DFT results

Crystal, Space group, System, Theory, Volume [Å³/atom], observed
cubic Laves phase Fe2Sc, -, -, MACE-MPA-0 (machine-learned potential), 14, volume 14.53 Å³/atom (diffraction)
AlB2-type zirconium diboride, P6/mmm, under biaxial strain of -3.6% in the (0001) plane, PET-MAD-S 1.6 (machine-learned potential), 10, unstrained ZrB2 (P6/mmm): volume 10.18 Å³/atom (diffraction)
monoclinic RuZrSr2O6, C2/m, uniaxially strained by +1.5% along [100], MACE-MPA-0 (machine-learned potential), 14, -
zinc-blende Sn0.5Ge0.5, -, at 4.5 GPa, PBE, 28, -
TiGe2O6, C2, -, r²SCAN, 15, -
CuAu-I ordered In0.5Ga0.5As, -, -, PBEsol, 25, -
rhombohedral Sn2Mo3Hf3, R32, under biaxial strain of -1.2% in the (11-20) plane, PBEsol, 18, -
La2TiFeO6, P4/mmm, -, PBEsol, 11, -
LiCu3Al4O8, C2, -1% biaxial strain in the (010) plane, rigid-ion Morse (force field), 10, -
cubic spinel germanium nitride, -, -, LDA, 10, -
tetragonal silver iodide, -, -, optB88-vdW, 32, AgI (P6mm): volume 34.45 Å³/atom (diffraction)
Pd3AgCu2Sn2, Pm, -, PBE, 16, -
ferroelectric lithium niobate, -, uniaxially strained by -1% along [11-20], PBE, 11, unstrained LiNbO3 (R3c): volume 10.55 Å³/atom (diffraction)
tetragonal ordered Ga0.6Al0.4N, I-4m2, -, PET-MAD-S 1.6 (machine-learned potential), 11, -
hexagonal ordered NiAs0.5Sb0.5, P-6m2, -, MACE-MPA-0 (machine-learned potential), 16, -
monoclinic SnCdGe2O7, C2, -, vdW-DF-C09, 13, -
Sc2GeSiO7, Cm, +1.5% biaxial strain in the (001) plane, rigid-ion Morse (force field), 12, -
monoclinic ZnMg5O6, C2/m, uniaxially strained by -1.2% along [100], CHGNet 0.3.0 (machine-learned potential), 10, -
CdGa2O4, Cc, -, PBEsol, 13, -
trigonal Cd2SrSb2, P-3m1, -, r²SCAN, 31, volume 30.04 Å³/atom (diffraction)
hexagonal aluminum diboride, P6/mmm, -, r²SCAN, 8, -
delta-SnAu, -, uniaxially strained by -1% along [1-100], PBE, 24, unstrained SnAu (P63/mmc): volume 22.35 Å³/atom (diffraction)
tetragonal ordered CdMnP0.5As0.5, P4mm, -, PBEsol, 17, -
ScNbO4, P-4m2, at 20 GPa, PBEsol, 10, -